DFT results

IrLa2 (No. 58) / r2SCAN+SOC / formation energy -0.7 eV/atom
silver aluminum diselenide (AgAlSe2) (No. 166) / HSE06 / volume 23 Å³/atom; vs experiment: AgAlSe2 (I-42d): volume = 23.83 Å³/atom (diffraction)